We ran PBE+D3(BJ) on a free-standing 2D crystal of TiSn2S6 (titanium tin sulfide) (C2/m) (2 layers thick) and found that its cleavage energy E_cl is 0.37 J/m². We ran GGA-PBEsol on Ca2CuO3 (calcium copper oxide) (Immm) and found that its V/N is 12.2 Å^3/atom. Experimentally, Ca2CuO3 (Immm) has a volume of 12.56 Å³/atom (diffraction). When the (110) face of Cu (Fm-3m) (5.1 Å slab) is calculated with GGA-PBEsol, the work function is 4.56 eV. When it is measured, the work function is 4.56 eV (single crystal, (110) face, recommended from several methods). We ran DFT-LDA on MgSn2Br6 (P-31m) and found that its lowest zone-center optical phonon frequency (negative if imaginary) is 24.27 cm-1.